Computed values

Experiment gives Pt (face-centered cubic, Fm-3m) a resistivity of 10.6 μΩ cm. PBEsol gives platinum (Pt) (P6₃/mmc) a phonon-limited resistivity at 300 K of 16.9 μΩ cm. r²SCAN gives Y2HfP3 (P-3m1) a phonon-limited resistivity at 300 K of 22.2 μΩ cm. PBEsol gives Ru₃Zr₂Hf (P4/mmm) a phonon-limited resistivity at 300 K of 6.5 μΩ cm. PBEsol gives anti-CdI2-type Ti2O (P-3m1) a phonon-limited resistivity at 300 K of 22.8 μΩ cm. PBEsol predicts that Ni₂Y₂Si (Immm) has a phonon-limited resistivity at 300 K of 43.1 μΩ cm. r²SCAN predicts that MgHfPtZn (F-43m) has a phonon-limited resistivity at 300 K of 42.1 μΩ cm. PBEsol gives L12 Zn₃Nb a phonon-limited resistivity at 300 K of 10.8 μΩ cm. PBEsol gives Al₄RhCaSi₂ (P4/mmm) (keeping the SrRhAl₄Si₂ lattice) a phonon-limited resistivity at 300 K of 26.3 μΩ cm. Experimentally, CuAl (C2/m) has a resistivity of 8.7 μΩ cm (295 K). r²SCAN predicts that CuAl (P2₁/m) has a phonon-limited resistivity at 300 K of 5.2 μΩ cm. r²SCAN predicts that RuV₃ (Immm) has a phonon-limited resistivity at 300 K of 9.9 μΩ cm. PBEsol predicts that AuSb (I4/mmm) has a phonon-limited resistivity at 300 K of 11.2 μΩ cm. r²SCAN predicts that Al₂NiRu (Fm3̄m) has a phonon-limited resistivity at 300 K of 7.3 μΩ cm. PBEsol predicts that PtAu₃ (I4/mmm) has a phonon-limited resistivity at 300 K of 2.4 μΩ cm. PBEsol gives TiTaN₂ (Pmma) (keeping the TaMoN₂ lattice) a phonon-limited resistivity at 300 K of 20.0 μΩ cm. r²SCAN gives Ti₄C₂AsP (P6̄m2) a phonon-limited resistivity at 300 K of 54.8 μΩ cm. r²SCAN gives Al₃LiTi₂ (Cmmm) (keeping the Ti₂ZnAl₃ lattice) a phonon-limited resistivity at 300 K of 18.5 μΩ cm. r²SCAN gives Al₇Ag (P4/mmm) a phonon-limited resistivity at 300 K of 4.9 μΩ cm. r²SCAN gives PtIr (R3̄m) (keeping the IrRh lattice) a phonon-limited resistivity at 300 K of 6.9 μΩ cm. PBEsol predicts that ZnGe (C2/m) has a phonon-limited resistivity at 300 K of 14.6 μΩ cm. r²SCAN gives AlCuPt₂ (P4/mmm) a phonon-limited resistivity at 300 K of 11.0 μΩ cm. r²SCAN predicts that Al₄ZnAu (I4₁/amd) has a phonon-limited resistivity at 300 K of 7.2 μΩ cm. r²SCAN gives CuRhHf₄ (P4/mmm) (keeping the Hf₄RhAu lattice) a phonon-limited resistivity at 300 K of 28.9 μΩ cm. PBEsol predicts that ordered Zr₀.₅Hf₀.₅N (Pmma) has a phonon-limited resistivity at 300 K of 14.3 μΩ cm. r²SCAN gives ordered RhZn₀.₅Mg₀.₅ (P4/mmm) a phonon-limited resistivity at 300 K of 5.9 μΩ cm.